Calculated properties

Compound, Symmetry, Case, Theory, Remark, Result, experiment
MnFe2, P-3m1, "(0001) biaxial strain, ε = +1.5%", DFT (PBE), -, out-of-plane strain ε⊥ for the (0001) orientation -0.842 %, -
GeZrTi2O8, I-4m2, lattice fixed to that of HfZrTi2O8, AM05, -, calculated band-gap energy 1.21 eV, -
rock-salt YBi, Fm-3m, -, optB86b-vdW, -, elastic tensor component C44 19.73 GPa; νH 0.264; polycrystalline longitudinal sound velocity 3.555 km s⁻¹; vt (polycrystal) 2.014 km s⁻¹; ΘD (elastic) 212.3 K, -
Pb2TiSnO6, Pmm2, "(001) biaxial strain, ε = +0.5%", SevenNet-0 (machine-learned potential), -, "strain energy Es 0.368 meV per atom; average in-plane normal stress (+ tensile, − compressive) 0.878 GPa", -
ScGaB2N4, Amm2, -0.5% uniaxial strain parallel to [010], AM05, -, volume 8.9 A^3/atom, -
Sn2GeSi, P3m1, -, PET-OMAD-S (machine-learned potential), -, elastic tensor component C44 23.89 GPa; νH 0.284; Vickers hardness (empirical model) 4.027 GPa; polycrystalline longitudinal sound velocity 4.171 km s⁻¹; vt (polycrystal) 2.292 km s⁻¹; ΘD (elastic) 251.6 K, -
FeCoPtNi, Pmmm, "(010) biaxial strain, ε = -1.2%", DFT-LDA, -, net magnetic moment μ 1.35 μB per atom, "unstrained Fe0.25Co0.25Ni0.25Pt0.25 (alloy, Fm-3m): saturation moment per atom = 1.456 μB (50 K, isothermal magnetization curve)"
ScCu3In2O6, C2/m, "+1.5% uniaxial strain along [010], other dimensions held", PBEsol+U, -, CBM effective mass 0.48 m₀, -
Al4Ga4P5As3, Cm, -, DFT (PBE), -, mean bond length between the Al site and its 4 nearest neighbours 2.417 Å, -
CrTiCN, Cm, at 4.5 gigapascals, r2SCAN meta-GGA, -, "near-Fermi-level density of states (DOS, window half-width ≈ 0.4 eV) 0.155 states/eV per atom; highest spin moment of any atom 2.264 Bohr magnetons", -
B2 CuZr, -, "(111) biaxial strain, ε = +1.5%", DFT-LDA, -, lowest zone-centre optic mode frequency (negative when imaginary) 150.0 cm-1, -
Ni4TiPbO8, F-43m, -, r2SCAN meta-GGA, not the ground state, highest spin moment of any atom 1.621 Bohr magnetons, -
Ga5P3As2, R3m, -, DFT-LDA, doubtful: it includes the strain energy of another functional's geometry, ΔHf -0.35 eV/atom, -
MoReSe4, -, free-standing 2D crystal, rev-vdW-DF2, -, "near-Fermi-level density of states (DOS, window half-width ≈ 0.2 eV) 0.448 states/eV per atom", -
Na3Cl2Br, I4/mmm, -, SevenNet-0 (machine-learned potential), -, volume 24.6 A^3/atom, -
HfSSe, P-3m1, -, PET-OMat-S+D3(BJ) (machine-learned potential), without LO-TO splitting, highest Γ-point phonon frequency 321 cm-1, -